DFT-PBEsol predicts that MgAl2 [Fd-3m] has an a of 7.629 Å, a crystallographic density Dx of 2.341 g/cc, a mean nearest-neighbour distance of 2.853 Å, a shortest Mg–X distance (X in the first shell) of 3.163 Å and a longest Mg–X distance (X = first-shell neighbor) of 3.304 Å.

DFT-PBE predicts that AgLiTa2O6 [Cmmm] (P = 6 GPa) has an a of 7.677 Å, a unit-cell parameter b of 7.724 Å, a unit-cell parameter c of 3.945 Å, a crystallographic density Dx of 8.131 g/cc, a mean nearest-neighbour distance of 2.072 Å and a shortest Ag–X distance (X in the first shell) of 2.456 Å.

DFT-r2SCAN predicts that Sn3SiGe4 [P3m1] has an a of 4.225 Å, a unit-cell parameter c of 13.91 Å, a crystallographic density Dx of 5.211 g/cc and a mean nearest-neighbour distance of 2.548 Å.

DFT-PBEsol gives yttrium orthotantalate [P21] an a of 5.134 Å, a unit-cell parameter b of 5.180 Å, a unit-cell parameter c of 5.338 Å, a crystallographic density Dx of 7.880 g/cc, a mean nearest-neighbour distance of 2.036 Å and a β (conventional cell) of 97.61 degrees. In the lab, YTaO4 (phase not stated) shows a density of 7.5 g/cm³ (Nb-activated phosphor).

PBE+D3(BJ) gives Zr2Pd3AlCl2 [I-4m2] (at 1.5 GPa) an a of 3.471 Å, a unit-cell parameter c of 25.75 Å, a crystallographic density Dx of 6.420 g/cc, a mean nearest-neighbour distance of 2.577 Å, a shortest Pd–X distance (X in the first shell) of 2.454 Å and a longest Pd–X distance (X = first-shell neighbor) of 2.738 Å.

DFT-PBEsol gives a 2D form of TiSSe an a of 3.408 Å, a mean nearest-neighbour distance of 2.443 Å, a thickness excluding van der Waals radii of 2.979 Å, a shortest S–X distance (X in the first shell) of 2.387 Å and a longest S–X distance (X = first-shell neighbor) of 2.387 Å.

r2SCAN+rVV10 gives In8WSSe6 [P3m1] (P = 1 GPa) an a of 3.941 Å, a unit-cell parameter c of 32.34 Å, a crystallographic density Dx of 6.139 g/cc, a mean nearest-neighbour distance of 2.610 Å, a shortest Se–X distance (X in the first shell) of 2.455 Å and a longest Se–X distance (X = first-shell neighbor) of 2.628 Å.

PBE+D3(BJ) gives NaBH8O7 [P-1] an a of 6.614 Å, a unit-cell parameter b of 6.981 Å, a unit-cell parameter c of 7.239 Å, a crystallographic density Dx of 1.800 g/cc, a mean nearest-neighbour distance of 1.153 Å and a shortest H–X distance (X in the first shell) of 0.978 Å. Experiment gives it a = 6.837 Å (single crystal, single-crystal X-ray diffraction, on the paper's own axes) and a density of 1.7 g/cm³.

DFT-PBE predicts that ordered Sn0.25Ge0.25Si0.5O2 [C2] (biaxially strained by -3% in the (001) plane) has an a of 7.073 Å, a unit-cell parameter b of 7.054 Å, a unit-cell parameter c of 7.431 Å, a crystallographic density Dx of 3.363 g/cc, a mean nearest-neighbour distance of 1.674 Å and a shortest O–X distance (X in the first shell) of 1.636 Å.

DFT-PBE predicts that CuGe3Te4 [Cmmm] (at 8 GPa) has an a of 7.946 Å, a unit-cell parameter b of 11.29 Å, a unit-cell parameter c of 3.998 Å, a crystallographic density Dx of 7.331 g/cc, a mean nearest-neighbour distance of 2.782 Å and a shortest Cu–X distance (X in the first shell) of 2.743 Å.

PBE+D3(BJ) gives WPI [P-6m2] (at 1 GPa) an a of 3.318 Å, a unit-cell parameter c of 12.15 Å, a crystallographic density Dx of 9.800 g/cc, a mean nearest-neighbour distance of 2.612 Å and an average distance from the I site to its 3 nearest neighbors of 2.790 Å.

DFT-PBE predicts that K2FeCoSe4 [C2] (biaxially strained by -1.2% in the (001) plane) has an a of 7.205 Å, a unit-cell parameter b of 11.62 Å, a unit-cell parameter c of 5.565 Å, a crystallographic density Dx of 3.925 g/cc, a mean nearest-neighbour distance of 2.603 Å and a shortest Se–X distance (X in the first shell) of 2.322 Å.

DFT-r2SCAN predicts that IrCuAl [C2/m] (at 4 GPa) has an a of 8.649 Å, a unit-cell parameter b of 4.189 Å, a unit-cell parameter c of 4.991 Å, a crystallographic density Dx of 12.09 g/cc, a mean nearest-neighbour distance of 2.489 Å and a shortest Ir–X distance (X in the first shell) of 2.492 Å.

DFT-PBEsol gives ordered Sn3.5Ge1.5C2 [R3m] (P = 3 GPa) an a of 3.434 Å, a unit-cell parameter c of 81.02 Å, a crystallographic density Dx of 6.603 g/cc, a mean nearest-neighbour distance of 2.323 Å and an average distance from the Sn site to its first coordination shell of 2.300 Å.

DFT-PBE predicts that CoAg3 [P-6m2] (biaxially strained by -1% in the (0001) plane) has an a of 2.797 Å, a unit-cell parameter c of 9.469 Å, a crystallographic density Dx of 9.904 g/cc, a mean nearest-neighbour distance of 2.763 Å, a shortest Ag–X distance (X in the first shell) of 2.752 Å and a longest Ag–X distance (X = first-shell neighbor) of 2.981 Å.

DFT-r2SCAN gives ordered PbSnSe1.5S0.5 [I4/mmm] (P = 1 GPa) an a of 6.015 Å, a unit-cell parameter c of 12.05 Å, a crystallographic density Dx of 7.014 g/cc, a mean nearest-neighbour distance of 2.980 Å, a shortest S–X distance (X in the first shell) of 2.933 Å and a longest S–X distance (X = first-shell neighbor) of 3.007 Å.

DFT-PBEsol predicts that TiCoSi [Pnma] has an a of 6.056 Å, a unit-cell parameter b of 3.675 Å, a unit-cell parameter c of 6.812 Å, a crystallographic density Dx of 5.910 g/cc, a mean nearest-neighbour distance of 2.369 Å and a shortest Co–X distance (X in the first shell) of 2.260 Å. In the lab, it shows a = 6.1 Å (powder, Guinier X-ray diffraction, on the paper's own axes).

DFT-r2SCAN gives Be2Sc [Fd-3m] (P = 9 GPa) an a of 6.574 Å, a crystallographic density Dx of 2.945 g/cc, a mean nearest-neighbour distance of 2.458 Å and an average distance from the Sc site to its 16 nearest neighbors of 2.756 Å.

PBE+U predicts that Mn3AgO6 [Cc] has an a of 8.769 Å, a unit-cell parameter b of 5.233 Å, a unit-cell parameter c of 12.10 Å and a β (conventional cell) of 95.80 degrees.

DFT-PBEsol gives Li4Fe4As3Bi [P4mm] (-2.4% uniaxial strain along [001]) an a of 5.431 Å, a unit-cell parameter c of 6.071 Å, a crystallographic density Dx of 6.352 g/cc, a mean nearest-neighbour distance of 2.460 Å, a shortest Bi–X distance (X in the first shell) of 2.564 Å and a longest Bi–X distance (X = first-shell neighbor) of 2.749 Å.

DFT-PBEsol gives siderite (FeCO3) [R-3c] (spins alternating (0001) planes) an a of 4.662 Å, a unit-cell parameter c of 14.98 Å, a crystallographic density Dx of 4.094 g/cc and a mean nearest-neighbour distance of 1.457 Å. Measurements on FeCO3 (siderite, R-3c) find a = 4.692, c = 15.38 Å (single crystal, X-ray diffraction) and a density of 3.85 g/cm³ (specific gravity).

DFT-PBEsol gives TaVS5 [I4mm] (P = 3 GPa) an a of 6.237 Å, a unit-cell parameter c of 10.53 Å, a crystallographic density Dx of 3.180 g/cc, a mean nearest-neighbour distance of 2.175 Å, a shortest V–X distance (X in the first shell) of 2.112 Å and a longest V–X distance (X = first-shell neighbor) of 2.197 Å.

DFT-PBEsol predicts that α-ditantalum carbide [P-3m1] (biaxially strained by +2% in the (0001) plane) has an a of 3.160 Å, a unit-cell parameter c of 4.871 Å, a crystallographic density Dx of 14.74 g/cc, a mean nearest-neighbour distance of 2.199 Å, a shortest C–X distance (X in the first shell) of 2.199 Å and a longest C–X distance (X = first-shell neighbor) of 2.199 Å. As measured, unstrained Ta2C (Mo2C type, P-3m1) has a density of 15.05 g/cm³ (x-ray). As measured, unstrained Ta2C (anti-CdI2 type, P-3m1) has a = 3.104, c = 4.939 Å (neutron powder diffraction).

DFT-PBE gives Ta2NbAsO10 [Pm] (P = 10 GPa) an a of 3.835 Å, a unit-cell parameter b of 3.729 Å, a unit-cell parameter c of 12.63 Å, a crystallographic density Dx of 6.338 g/cc, a mean nearest-neighbour distance of 1.842 Å and a shortest Nb–X distance (X in the first shell) of 1.806 Å.

DFT-PBEsol gives Hf9W4S [P63/mmc] (+2% biaxial strain in the (0001) plane) an a of 8.756 Å, a unit-cell parameter c of 8.357 Å, a crystallographic density Dx of 14.21 g/cc, a mean nearest-neighbour distance of 2.721 Å, a shortest Hf–X distance (X in the first shell) of 2.656 Å and a longest Hf–X distance (X = first-shell neighbor) of 3.264 Å.

rev-vdW-DF2 gives Ge2VSbTe5 [P3m1] (biaxially strained by -1.6% in the (0001) plane) an a of 4.093 Å, a unit-cell parameter c of 16.92 Å, a crystallographic density Dx of 6.466 g/cc, a mean nearest-neighbour distance of 2.858 Å, a shortest Te–X distance (X in the first shell) of 2.751 Å and a longest Te–X distance (X = first-shell neighbor) of 3.079 Å.

DFT-PBEsol predicts that MgCoNi2C [P4/mmm] has an a of 3.792 Å, a unit-cell parameter c of 3.676 Å, a crystallographic density Dx of 6.678 g/cc, a mean nearest-neighbour distance of 2.022 Å, a shortest C–X distance (X in the first shell) of 1.838 Å and a longest C–X distance (X = first-shell neighbor) of 1.896 Å.

PBE+D3(BJ) gives ZrSSe [P3m1] an a of 3.685 Å, a unit-cell parameter c of 5.886 Å, a crystallographic density Dx of 4.851 g/cc and a mean nearest-neighbour distance of 2.598 Å.

DFT-r2SCAN predicts that diindium trioxide [P3121] has an a of 5.365 Å, a unit-cell parameter c of 7.389 Å, a crystallographic density Dx of 7.508 g/cc, a mean nearest-neighbour distance of 2.137 Å, a shortest O–X distance (X in the first shell) of 2.123 Å and a longest O–X distance (X = first-shell neighbor) of 2.248 Å. In experiments on In2O3 (cubic, Ia-3), the density is 7.12 g/cm³.

DFT-PBEsol predicts that NaInTe2 [I4/mcm] has an a of 8.204 Å, a unit-cell parameter c of 7.107 Å, a crystallographic density Dx of 5.457 g/cc and a mean nearest-neighbour distance of 2.980 Å. Measurements on it find a = 8.33 Å.

PBE+U gives Sr3CoIrO6 [C2/c] an a of 9.390 Å, a unit-cell parameter b of 9.654 Å, a unit-cell parameter c of 6.775 Å and a β (conventional cell) of 92.20 degrees.

DFT-PBEsol gives rhombohedral potassium metaniobate an a of 5.657 Å, a unit-cell parameter c of 6.946 Å, a crystallographic density Dx of 4.659 g/cc, a mean nearest-neighbour distance of 2.072 Å, a shortest Nb–X distance (X in the first shell) of 1.902 Å and a longest Nb–X distance (X = first-shell neighbor) of 2.111 Å. In the lab, KNbO3 (rhombic, Amm2) shows a density of 4.64 g/cm³.